Simulation summary

Q: What does DD-RSH-CAM give for C4H8N2O4 [C2/m] (+3.6% shear strain between [100] and [010])?
A: The calculated band gap is 7.12 eV.

Q: What does HSE06+D3(BJ) give for As3GaSb4Se4Te8 [Pm, #6] (on the lattice of In3GaSb4Se4Te8)?
A: The calculated smallest direct gap is 0.322 eV.

Task: estimate the r2SCAN+rVV10 result for Mn5Mo2 [I4/mmm, #139] (remark: doubtful).
Answer: volume 14.3 Å³ per atom

Task: estimate the DFT (PBEsol) result for Co4CuNi3 [P2/m, #10] (+2% uniaxial strain along [010]).
Answer: net magnetic moment 1.05 μB per atom

Task: estimate the r2SCAN+rVV10 result for RuSe4 [C2/m, #12] (+3% biaxial strain in the (001) plane, other dimensions held).
Answer: mean distance to the nearest neighbour 2.450 Å, shortest distance from Se to its first shell of neighbours 2.434 Å and longest distance from Se to its first shell of neighbours 2.591 Å

Q: What does SevenNet-l3i5 (machine-learned potential) give for Fe3Pd5Pt2 [P4/mmm, #123]?
A: The bulk modulus is 193 GPa.

Task: estimate the DFT (PBEsol) result for sodium metaniobate [P4mm, #99] (+5.4% shear strain between [001] and [110]).
Answer: mean electron effective mass 0.49 electron masses

Q: What does DFT (PBEsol) give for CoNiO4Zn [Imma, #74]?
A: The density of states within about 0.4 eV of the Fermi level is 0.358 states/eV per atom, the spin polarisation near the Fermi level is 64.28 % and the largest spin moment on one atom is 0.795 μB.

When C14H16N2O6 (P-1) at ambient pressure is measured, the volume is 9.51 Å³/atom (298 K, diffraction).
Task: estimate the r2SCAN+D3(BJ) result for C14H16N2O6 [P-1, #2] (at 8 GPa).
Answer: volume 6.7 Å³ per atom

Q: What does HSE06+D3 give for PSe2 [C2]?
A: The mean distance from the P site to its 3 nearest neighbours is 2.280 Å.

Task: estimate the HISS result for Lu2ZnNi2 [Immm].
Answer: density of states within about 0.2 eV of the Fermi level 0.432 states/eV per atom

Task: estimate the SevenNet-l3i5 (machine-learned potential) result for Ni2SnZr [P63/mmc, #194].
Answer: shear modulus (Hill average) 32.42 GPa, Young's modulus (Hill average) 89.78 GPa, elastic constant C11 181.0 GPa, elastic constant C12 131.4 GPa, elastic constant C13 93.77 GPa and elastic constant C33 173.0 GPa

Task: estimate the DFT (PBEsol) result for Al4As3Sb [P-4m2, #115].
Answer: onset of strong absorption (10 per μm) 2.376 eV, reflectance at 589 nm 35.95 %, refractive index at 589 nm 3.977, extinction coefficient at 589 nm 0.258, refractive index at 193 nm 1.022 and extinction coefficient at 193 nm 2.472

Q: What does DFT (PBEsol) give for PbGe7SeTe7 [Cm] (-4.5% uniaxial strain along [100])?
A: The calculated smallest direct gap is 0.473 eV.

Q: What does r2SCAN meta-GGA give for Cd3Ga5Mg [Fmm2, #42] (+3.6% shear strain between [100] and [001])?
A: The density of states within about 0.2 eV of the Fermi level is 0.347 states/eV per atom, the energy relative to the unstrained cell is 0.883 meV/atom and the shear stress is 0.422 GPa.

Q: What does r2SCAN+D3(BJ) give for C4H6N4O3Te2 [P-1]?
A: The hole mass (harmonic mean over directions) is 2.562 m_e.

Task: estimate the HSE06 hybrid DFT result for AlCaInSe4 [I-4, #82] (+2% biaxial strain in the (100) plane, other dimensions held) (remark: doubtful).
Answer: hole mass (harmonic mean over directions) 1.417 m_e

Task: estimate the HSE06+D3 result for C10H15N3O8 [P1, #1].
Answer: calculated smallest direct gap 5.929 eV

Q: What does optB88-vdW give for hexaiodobenzene (periodobenzene)?
A: The mean electron effective mass is 0.68 electron masses.

Q: What does MACE-MPA-0 (machine-learned potential) give for MnFe6Al5 [Cmmm] (-1% biaxial strain in the (001) plane)?
A: The energy relative to the unstrained cell is 1.188 meV/atom and the mean in-plane stress, positive in tension is -1.610 GPa.

Task: estimate the HSE06 hybrid DFT result for Cs4K2PSb [P-6m2, #187] (+2% uniaxial strain along [0001]).
Answer: lattice constant a 6.050 Å, lattice constant c 11.99 Å, density 3.331 g/cm³, mean distance to the nearest neighbour 3.678 Å, shortest distance from Cs to its first shell of neighbours 3.786 Å and longest distance from Cs to its first shell of neighbours 4.117 Å

As measured, unstrained MnGaGe (P4/nmm) has a net moment of 0.553 μB/atom (at 4.2 K, from the saturation magnetisation).
Q: What does r2SCAN meta-GGA give for MnGaGe [P4/nmm] (-2% biaxial strain in the (001) plane)?
A: The net magnetic moment is 0.77 μB per atom.

Q: What does r2SCANh give for Ge6Se5Te [C2/m, #12]?
A: The calculated smallest direct gap is 0.466 eV.

Q: What does rev-vdW-DF2 give for H2O3V [C2/c, #15] (spins ferromagnetic)?
A: The net magnetic moment is 0.17 μB per atom.

Task: estimate the PBEsol+DMFT result for lanthanum copper oxide [Cmce, #64] (+1.5% uniaxial strain along [010]).
Answer: largest lasting moment of a d shell in the paramagnet 0.783 μB and largest instantaneous moment of a d shell 0.916 μB

Q: What does EAM (force field) give for CuMg2 [Fm-3m, #225]?
A: The longitudinal speed of sound in a polycrystal is 3.763 km/s, the transverse speed of sound in a polycrystal is 0.991 km/s and the elastic Debye temperature is 119.3 K.

Task: estimate the r2SCAN meta-GGA result for LuN2 [Fm-3m].
Answer: density of states within about 0.2 eV of the Fermi level 1.228 states/eV per atom and mean Fermi velocity 3.565 10⁵ m/s

Q: What does r2SCAN meta-GGA give for HfMo4O16Zr [C2/m, #12] (+2% uniaxial strain along [100]) (remark: doubtful)?
A: The mean electron effective mass is 0.95 electron masses.

Q: What does rVV10 give for C10H10Cl4N2Pt [C2/m, #12] (at 6 GPa) (remark: without LO-TO splitting)?
A: The highest zone-center phonon frequency is 3198 cm⁻¹.

Task: estimate the DFT (PBEsol) result for Pb3SSeTe [P3m1, #156].
Answer: elastic Debye temperature 204.5 K

Q: What does SevenNet-0 (machine-learned potential) give for Cu2Ga3NiSc2Zr [Imm2, #44]?
A: The formation energy is -0.56 eV per atom.

Q: What does HSE06 hybrid DFT give for Si2CAs4 [Aea2]?
A: The calculated smallest direct gap is 1.023 eV.